Relaxed structures from a DFT study of W on Mg's site in MgAl2O4 (Fd-3m)

They can include metastable forms and reference structures, such as a clean host or a free molecule. Learned potentials proposed many of the starting structures, and made any amorphous part.

A periodic cell (Al24Mg11O48W, charge -1, net moment 5 μB), relaxed in DD-RSH-CAM with forces of up to 0.24 eV/Å left:
84
Lattice="-8.0847 -4.0424 4.0424 -4.0424 4.0424 8.0847 -4.0424 8.0847 -4.0424" pbc="T T T"
Al -4.026 6.077 -2
O -5.958 6.156 -1.868
O -9.954 3.889 -0.155
O -4.14 6.173 -0.09
O -5.954 7.972 -0.095
Al -2.115 1.908 -0.044
Al -8.088 4.061 0.001
Al -6.056 6.069 0.011
O -3.986 1.875 0.107
O -6.179 4.163 0.118
O -7.951 5.968 0.134
W -11.185 5.448 0.937
Mg -7.09 0.978 1.042
Mg -7.071 9.136 0.993
O -2.202 1.843 1.884
O -10.174 1.882 1.948
O -7.959 4.186 1.917
O -6.157 5.96 1.912
Al -10.086 -0.025 2.037
Al -2.084 -0.04 2.042
O -4.04 0.076 1.956
Al -4.084 1.974 2.011
Al -6.064 4.041 2.005
Al -8.034 6.106 2.047
O -5.979 2.144 2.127
O -4.16 3.907 2.079
Al -10.039 8.204 2.084
O -8.148 -0.215 2.219
O -12.277 3.889 2.169
O -8.137 8.036 2.177
O -9.856 6.287 2.266
Mg -9.106 3.085 3.017
Mg -5.049 7.092 3.021
Mg -5.183 -1.08 3.106
O -8.547 -2.656 3.575
O -4.148 2.128 3.873
O -5.935 3.946 3.894
O -9.903 -0.215 3.974
Al -3.989 3.997 3.952
Al -12.121 4.061 4.034
O -8.154 6.227 3.969
O -9.945 8.036 3.985
Al -8.016 0.095 4.107
Al -6.033 2.086 4.065
Al -10.075 6.106 4.089
Al -8.046 8.124 4.076
O -6.117 0.244 4.213
O -7.961 1.969 4.162
O -10.206 4.186 4.164
O -11.989 5.968 4.171
O -6.132 8.227 4.176
O -7.934 10.024 4.188
Mg -11.081 0.978 5.032
Mg -7.1 5.021 5.023
Mg -11.13 9.136 5.051
O -3.861 4.018 5.763
O -12.004 4.163 5.944
O -7.909 0.244 6.006
O -6.133 2.025 5.99
O -10.21 5.959 5.965
O -7.946 8.226 5.99
O -9.995 2.144 6.144
Al -8.057 2.086 6.089
Al -10.118 4.041 6.058
Al -12.111 6.069 6.066
O -6.051 6.214 6.072
O -8.229 3.946 6.187
O -13.99 6.156 6.165
O -12.218 7.972 6.169
Mg -9.016 -1.079 6.94
Mg -9.101 7.092 7.074
Mg -4.965 3.227 7.157
Al -10.112 1.974 8.038
O -8.25 2.128 7.974
O -10.043 3.907 7.963
O -12.212 6.173 7.983
O -10.166 0.076 8.082
O -12.016 1.875 8.136
Al -8.171 3.997 8.134
Al -14.122 6.077 8.096
O -6.36 4.018 8.262
O -10.239 1.843 9.921
Al -10.081 -0.041 10.039
Al -12.167 1.908 10.008

A periodic cell (Al24Mg11O48W, charge -1, net moment 5 μB), relaxed in HSE06 with forces of up to 0.27 eV/Å left:
84
Lattice="-8.0847 -4.0424 4.0424 -4.0424 4.0424 8.0847 -4.0424 8.0847 -4.0424" pbc="T T T"
Al -4.024 6.085 -2.002
Al -6.124 8.044 -1.999
O -5.958 6.151 -1.873
O -9.968 3.903 -0.146
O -4.131 6.172 -0.087
O -5.955 7.977 -0.091
Al -2.115 1.908 -0.043
Al -8.094 4.065 0.004
Al -6.05 6.072 0.01
O -3.991 1.878 0.101
O -6.178 4.162 0.112
O -7.948 5.974 0.132
W -11.191 5.452 0.931
Mg -7.094 0.976 1.045
Mg -7.07 9.138 0.991
O -2.204 1.847 1.888
O -7.96 4.186 1.921
O -6.154 5.963 1.916
Al -10.081 -0.025 2.042
O -4.045 0.066 1.966
O -10.172 1.883 1.951
Al -4.089 1.969 2.009
Al -6.064 4.041 2.003
Al -8.034 6.108 2.048
O -5.986 2.141 2.127
O -4.156 3.906 2.069
Al -10.037 8.205 2.085
O -8.141 -0.215 2.216
O -12.268 3.903 2.155
O -8.132 8.041 2.173
O -9.862 6.283 2.26
Mg -9.106 3.086 3.016
Mg -5.05 7.095 3.022
Mg -5.189 -1.088 3.11
O -8.537 -2.655 3.585
O -4.148 2.123 3.875
O -5.934 3.949 3.895
Al -3.984 3.997 3.944
O -9.906 -0.215 3.981
Al -12.119 4.065 4.028
O -8.149 6.222 3.974
O -9.95 8.041 3.99
Al -8.014 0.073 4.109
Al -6.037 2.087 4.069
Al -10.074 6.108 4.088
Al -8.047 8.123 4.076
O -6.111 0.239 4.211
O -7.969 1.957 4.153
O -10.201 4.186 4.162
O -11.99 5.974 4.175
O -6.129 8.228 4.175
O -7.941 10.027 4.181
Mg -11.077 0.976 5.028
Mg -7.099 5.015 5.024
Mg -11.131 9.138 5.052
O -3.863 4.011 5.76
O -12.01 4.162 5.944
O -7.912 0.239 6.012
O -6.124 2.031 5.998
O -10.207 5.963 5.969
Al -14.122 8.044 5.999
O -7.947 8.228 5.993
O -9.995 2.141 6.137
Al -8.053 2.087 6.085
Al -10.12 4.041 6.059
Al -12.112 6.071 6.072
O -6.052 6.21 6.07
O -8.227 3.949 6.188
O -13.995 6.151 6.164
O -12.213 7.977 6.167
Mg -9.013 -1.088 6.934
Mg -9.1 7.095 7.072
Mg -4.965 3.23 7.158
Al -10.114 1.969 8.033
O -8.248 2.123 7.974
O -10.054 3.906 7.966
O -12.21 6.172 7.991
O -10.156 0.066 8.078
O -12.021 1.878 8.131
Al -8.179 3.997 8.138
Al -14.125 6.084 8.099
O -6.362 4.011 8.26
O -10.234 1.847 9.919
Al -12.165 1.908 10.008
